First-principles data

crystal  space group  system  method  remark  result  experiment
ordered Mg0.25Zn0.75HfN2  #5  -  DFT (PBEsol)  doubtful: it relaxed to a cell whose proportions differ from the given one's by over 8%  energy at which optical absorption first reaches 10 per micrometre 3.437 eV; reflectance R at λ = 589 nm 22.78 %; 589 nm refractive index 2.826; extinction coefficient at 589 nm 0.000; 193 nm refractive index 2.033; extinction coefficient at 193 nm 2.312  -
AlZrTaO6  P42nm  -  MACE-MPA-0 (machine-learned potential)  -  formation energy from the elements -3.2 eV atom⁻¹  -
ε-Fe5Al8  -  Ni atom occupying a Fe lattice site (12-fold site), sublattice concentration 1/10  DFT (PBEsol)  -  electronic density of states near the Fermi level (within about 0.4 eV) 0.531 states/eV per atom; electron spin polarization in an energy window around EF -49.39 %; total spin moment ms of the cell 12.85 μB; largest on-site spin moment 1.822 μB  -
HgZn2STe2  #156  -  DFT (r2SCAN)  -  cell length a 4.257 angstrom; unit-cell parameter c 10.57 angstrom  -
Ni2Pd2Au3In2  #8  -  AM05  doubtful: it includes the strain energy of another functional's geometry  energy relative to the composition-weighted average of Pd4Au3In2 and Ni4Au3In2 in their C2/m forms 21.79 meV atom⁻¹  -
GeBi4Te7  #164  Ru atom occupying a Ge lattice site, sublattice concentration 1/4  GW (G0W0 from r2SCAN)  -  computed largest gap near EF 0.496 eV; computed E_LUMO − E_HOMO 0.496 eV  undoped GeBi4Te7 (P-3m1): band gap 0.22 eV (0 K, intrinsic conductivity against temperature)
SrLaAgSe3  #11  (100) slab, 15.3 Å thick film  PBEsol+D3(BJ)  doubtful: it includes the strain energy of another functional's geometry  E_surf 1.1 J/m2  -
SrAu4ZnIn  #119  (100) slab, 10.6 Å thick film  DFT (r2SCAN)  -  electron work function 4.5 eV  -
Co2PdAl3  #123  (110) slab, 4.0 Å thick film  HSE12s  -  net magnetic moment μ 0.6 μB per atom  -
Sc8C3N  #166  neutral C vacancy, 24 atoms per supercell, pure elements as reference  PET-MAD-S 1.6 (machine-learned potential)  -  E_f 2.3 eV  -
AuIn2SnBi  #156  (11-20) slab, 4.5 Å thick film  DFT (LDA)  doubtful  electronic density of states near the Fermi level (within about 0.2 eV) 0.445 states/eV per atom  -
pyrite-type PbO2  Pa-3  Ge substituting for Pb, 1 in 16  DFT (r2SCAN)  -  cell length a 5.322 angstrom; average of the 6 shortest interatomic distances from the doping site 1.942 angstrom; ΔV_atom/V_atom -2.469 %  -
CaMgNiGe2  #119  neutral Ni vacancy, 25 atoms per supercell, pure elements as reference  DFT (r2SCAN)  -  E_f 0.8 eV  -
Na2TiGeO5  #129  neutral Ge vacancy, calculated in a cell of 36 atoms  DFT (PBEsol)  -  computed E_LUMO − E_HOMO 0.869 eV  -
TiPtAl  #194  -  HSEsol  -  electronic density of states near the Fermi level (within about 0.4 eV) 0.511 states/eV per atom  -
UOs3B2  #191  neutral Os vacancy, calculated in a cell of 36 atoms  DFT (PBEsol)  -  mean outward NN displacement Δr around the defect -0.163 angstrom; maximum change in position of a host atom 0.215 angstrom  -
HfZrAuAg  #99  (110) slab, 7.3 Å thick film  DFT (PBEsol)  -  electron work function 4.3 eV  -
Pd5AgSn3  #193  -  DFT (LDA)  doubtful: it includes the strain energy of another functional's geometry  formation energy from the elements -0.4 eV atom⁻¹  -
Pb3SSeTe  #12  (100) slab, 13.0 Å thick film  DFT (PBEsol)  -  CBM depth below vacuum 3.9 eV  -
Nb2SC MAX phase  -  -  DFT (PBEsol)  -  cell length a 3.270 angstrom; unit-cell parameter c 11.56 angstrom  a = 3.278, c = 11.49 Å (powder XRD)
TaNbVC2  R3m  Si substituting for C (next to 3 Ta and 3 V), 1 in 14  hybrid DFT (HSE06)  -  substitution energy E_sub 3.0 eV  -
Hf2Al5Ga  C222  -  DFT (r2SCAN)  -  electronic density of states near the Fermi level (within about 0.4 eV) 0.316 states/eV per atom; energy relative to the composition-weighted average of HfGa3 and HfAl3 in their I4/mmm forms 5.723 meV atom⁻¹  -
W2RuNi  -  slab cut parallel to the (100) plane, t_film ≈ 8 Å, surface ∥ parent {110}_tet, Ir replacing the outermost Ni  vdW-DF3-opt2  -  electron work function 5.1 eV  -
La4SbN2  #11  neutral Sb vacancy, calculated in a cell of 28 atoms  DFT (r2SCAN)  -  mean outward NN displacement Δr around the defect -0.066 angstrom; maximum change in position of a host atom 0.175 angstrom  -